## tetragonal ordered Ba0.5Sr0.5HfO3 (space group P4/mmm, tetragonal), external pressure of 10 GPa
HSEsol results
calculated band gap: 5.13 eV

## WMo3S7Se (space group P3m1), +2% biaxial strain in the (0001) plane
PBE+D3(BJ) results
calculated band gap: 0.21 eV

## CuPt-type In0.5Al0.5P, external pressure of 0.5 GPa
PBE+D3(BJ) results
calculated band gap: 1.37 eV
measured: In0.5Al0.5P (alloy, F-43m): smallest direct gap 2.61 eV (film, 6e+17 carriers per cm³, p-type cladding layer in laser structure, photoreflectance)

## trigonal ordered Mg0.5Zn0.5Se (space group P3m1, trigonal)
WC results
calculated band gap: 1.53 eV

## hexagonal ordered W0.5Mo0.5Te2 (space group P-6m2, hexagonal), -0.8% (0001) biaxial strain
rev-vdW-DF2 results
calculated band gap: 0.71 eV

## SnZrS4, 2D form
DFT-PBE results
calculated band gap: 0.29 eV

## trigonal Ge2In2O5 (space group P-3m1, trigonal), lattice fixed to that of Ge2Ga2O5
rSCAN results
calculated band gap: 0.90 eV

## LuNi2B2C (space group I4/mmm)
DFT-PBEsol results
calculated band gap: 0.00 eV
measured: band gap 0 eV (a metal, no gap)

## monoclinic ordered GeS0.25Te0.25Se0.5 (space group Pm, monoclinic), -1% (001) biaxial strain
DFT-PBEsol results
calculated band gap: 0.63 eV

## BaCaSn2O6 (space group P4/mmm), on the lattice of BaPbSn2O6
PBE0@PBE results
calculated band gap: 2.93 eV

## Pb5Ge7 (space group Cm), on the lattice of Sn5Ge7
DFT-PBE results
calculated band gap: 0.00 eV

## 8H-ZnS
LAK results
calculated band gap: 3.03 eV
measured: band gap 3.83 eV (8H)